niobium nitride [Fm3̄m, cubic], under 9 GPa | PBEsol | average volume per atom: 10 Å^3/atom; vs expt.: NbN (Fm-3m) at ambient pressure: volume = 10.50 Å³/atom (diffraction)
Zn4TeSSe2 [P3m1] | PET-OMAD-S (machine-learned potential) | average volume per atom: 23 Å^3/atom
Bi₂CoFeO₆ [C2/m, monoclinic], constrained to the TiBi₂FeO₆ lattice | PBEsol (remark: doubtful) | total magnetic moment per atom: 0.5 Bohr magnetons per atom
Ca₂IrLaO₆ [R3̄, rhombohedral] | MACE-MPA-0 (machine-learned potential) | average volume per atom: 14 Å^3/atom